Experimentally, TeSeO4 (P1) has a volume of 15.14 Å³/atom (diffraction). According to MACE-MPA-0 (machine-learned potential), TeSeO4 (Ima2) has a volume of 16.9 Å³/atom.

According to DFT-LDA, the (11-20) surface of ZrTiB4 (P6/mmm) (4.6 Å film) (remark: doubtful) has a density of states within about 0.2 eV of the Fermi energy of 0.421 states/eV per atom.

According to r2SCAN meta-GGA, the (11-20) face of AgCu (R-3m) (slab thickness = 5.5 Å) has a surface energy per unit area of 1.21 J m⁻².

At the HSE06 hybrid DFT level, Rb2TlBr3 (Immm) shows an E_form of -1.62 eV per atom.

According to WC, a neutral Rh monovacancy in Ti2Ni-type Hf2Rh (24-atom supercell) has a density of states within about 0.4 eV of the Fermi energy of 0.977 states/eV per atom.

According to vdW-DF-cx, a (11-20)-oriented film of CaCu2Al (thickness: approx. 10 Å) has an electron work function of 3.54 eV.

According to MACE-MPA-0 (machine-learned potential), the (0 1 0) face of Sc2Ni2Si (C2/c) (slab thickness = 5.0 Å) has a surface energy per unit area of 1.51 J m⁻².

According to BEEF-vdW, KTcO3 (P21/m) has a me* of 1.89 m0.

At the r²SCAN+SOC level, Rh-site Ir in SrRhZnIn (R3m) (1 in every 8 substituted) shows a density of states within about 0.4 eV of the Fermi energy of 0.515 states/eV per atom.

According to r2SCAN meta-GGA, Cu3BiSe4 (Pmn21) has a unit-cell edge length a of 8.034 angstrom, a b of 6.905 angstrom and a cell length c of 6.730 angstrom.

According to r²SCAN+rVV10, Lu substituting for Mo in wolframite-type NiMoO4 (P2/c) (1 in 8) (remark: not the ground state) has a substitution energy E_sub of 0.57 eV.

At the SevenNet-l3i5 (machine-learned potential) level, Hg2Zn3Te5 (Cm) (remark: without LO-TO splitting) shows a highest-frequency Γ mode without LO–TO splitting of 170 cm-1.